[r²SCAN] InAl7As5P3 in R3m: calculated lowest direct band-gap energy E_dir = 1.807 eV
[HSE] Mg₂PbZnSe₄ in I4̄2m, no. 121: calculated lowest direct band-gap energy E_dir = 2.888 eV
[BLYP] K₂MgH₃F in Immm, no. 71: calculated lowest direct band-gap energy E_dir = 4.141 eV
[r2SCAN+D3(BJ)] cubic Cs₂HfBr₆, started as I4/m: calculated lowest direct band-gap energy E_dir = 3.658 eV
[rVV10] CB4Cl6O in R3m, at 4.5 GPa: calculated lowest direct band-gap energy E_dir = 3.802 eV
[DD-PBE0+SOC] AuAlSe₂ in P4₂/m, no. 84: calculated lowest direct band-gap energy E_dir = 4.342 eV
[HSE] K₂BeGeTe₄ in I4̄, no. 82, +3% biaxial strain in the (001) plane, other dimensions held: calculated lowest direct band-gap energy E_dir = 2.073 eV
[optB88-vdW] C6N4 in P21/c, at 1 GPa: calculated lowest direct band-gap energy E_dir = 2.028 eV
[DD-r2SCANH] rock-salt MgSe, +2.4% uniaxial strain along [001]: calculated lowest direct band-gap energy E_dir = 4.041 eV; vs lab value: unstrained MgSe (zinc blende, F-43m): band gap 4.05 eV (300 K)
[r2SCANh] In₂ZrF₆ in P3̄m1, no. 164, -2.4% biaxial strain in the (0001) plane: calculated lowest direct band-gap energy E_dir = 4.421 eV
[HSE] CaGaAlSe2S2 in P21, +0.8% biaxial strain in the (010) plane: calculated lowest direct band-gap energy E_dir = 2.410 eV
[M11] CdZn₂S₂Se in Imm2, no. 44: calculated lowest direct band-gap energy E_dir = 7.138 eV
[HSE] In2S3 in Imm2, +1% uniaxial strain along [100]: calculated lowest direct band-gap energy E_dir = 1.952 eV; vs lab value: unstrained In2S3 (β, I41/amd): smallest direct gap 2.03 eV (300 K, optical)
[TASK] InAl3Sb4 in P3m1: calculated lowest direct band-gap energy E_dir = 1.616 eV
[DD-r2SCANH] ClF in P2₁/c, no. 14, at 6 GPa: calculated lowest direct band-gap energy E_dir = 5.152 eV
[HSEsol] Ba₂AlNbO₆ in Fm3̄m, no. 225: calculated lowest direct band-gap energy E_dir = 4.624 eV
[MS0] BaCa₂Pb₃S₆ in C2/m, no. 12: calculated lowest direct band-gap energy E_dir = 2.067 eV
[HISS] In₂SnF₄ in I4/mmm, no. 139: calculated lowest direct band-gap energy E_dir = 2.966 eV
[HSE] TeO₃ in R3̄c, no. 167, -1.6% uniaxial strain along [0001]: calculated lowest direct band-gap energy E_dir = 3.042 eV
[HSE] SrCd₂Br₅Cl in Cm, no. 8: calculated lowest direct band-gap energy E_dir = 4.355 eV
[HSE] BaSrMgP2 in Cmc21: calculated lowest direct band-gap energy E_dir = 1.884 eV
[LDA] chalcopyrite BeSiN2 in I-42d: calculated lowest direct band-gap energy E_dir = 3.465 eV
[HSE] alpha-PbO2-type SnO₂ in Pbcn, no. 60, +2.4% biaxial strain in the (001) plane, other dimensions held: calculated lowest direct band-gap energy E_dir = 2.617 eV; vs lab value: SnO2 (Pbcn): band gap 3.74 eV (film, optical transmission)
[HISS] Li₂ZnGeTe₄ in I4̄, no. 82: calculated lowest direct band-gap energy E_dir = 2.473 eV, orientationally averaged effective hole mass (harmonic average) = 0.364 m₀